Simulation summary

According to r2SCAN+D3(BJ), trigonal tellurium [P3₁21, no. 152] has a lowest optical phonon at the zone centre (negative if imaginary) of 89.10 cm⁻¹. At the PBEsol level, orthorhombic ordered Sn₀.₂₅Ge₀.₇₅Se [Cmmm, no. 65] (remark: doubtful: it includes the strain energy of another functional's geometry) shows a formation energy of -0.3 eV per atom. Measurements on La2O3 (C-form, Ia-3) find an optical gap of 5.6 eV (film, onset of strong absorption, UV absorption edge). At the PBEsol level, hexagonal lanthana (+4.5% shear, axes [1-100] and [11-20]) shows a computed smallest direct gap of 3.882 eV. At the RPBE level, V2RuFe [P4/mmm] (+0.8% biaxial strain in the (100) plane) shows a density of states within about 0.2 eV of the Fermi level of 1.156 states/eV per atom, a spin polarisation near the Fermi level of 25.91 %, a largest spin moment on one atom of 1.887 μB, an energy relative to the unstrained cell of 1.769 meV/atom and a mean in-plane stress, positive in tension of 2.425 GPa. According to SevenNet-0 (machine-learned potential), CaAl2Si2 [P-3m1] (+3% biaxial strain in the (0001) plane, other dimensions held) has an energy relative to the unstrained cell of 14.37 meV/atom and a mean in-plane stress, positive in tension of 3.408 GPa. At the PBEsol level, monoclinic ordered Ge₀.₅Si₄.₅C [Pm, no. 6] shows a formation energy of 0.2 eV per atom. According to SevenNet-0 (machine-learned potential), trigonal AuSbTe₂ [P3m1, no. 156] has a lowest optical phonon at the zone centre (negative if imaginary) of 12.25 cm⁻¹. According to r2SCAN, hexagonal GePt₆Si₂ [P-6, no. 174] (-1.5% (0001) biaxial strain) has a strain normal to the (0001) plane of 2.357 %. Experiment gives S (Fddd) a band gap of 2.65 eV (direct). According to PBE+D3(BJ), cubic sulphur [Pm-3m, no. 221] has a computed band gap of 0.0 eV. According to PBE, monoclinic CoFe₃Ni₈ [P2/m, no. 10] (uniaxial [001] strain of +2.25%, laterally clamped) has a magnetic moment of 1.3 μB per atom. According to r2SCAN, hexagonal aluminum monoxycarbide [P-6m2, no. 187] has a volume of 10 Å³ per atom. At the PBEsol level, HfRhGe [P-62m] (+1% biaxial strain in the (0001) plane) shows a volume of 16 Å³ per atom. Measurements on unstrained K2GeF6 (P-3m1) find a volume of 14.13 Å³/atom (diffraction). According to PET-OMAD-S (machine-learned potential), trigonal potassium fluorogermanate (+1.5% axial strain in the [0001] direction) has a volume of 14 Å³ per atom. At the PBE level, monoclinic Pb₅S₃Se₃Sn [Cm, no. 8] shows a volume of 28 Å³ per atom. According to PBE0, hexagonal-diamond germanium (-2.4% (10-10) biaxial strain) has a computed band gap of 0.6 eV. At the PBE+D3 level, tetragonal As₃GaIn₂ [I-4m2, no. 119] (-1.5% (001) biaxial strain) shows a volume of 27 Å³ per atom.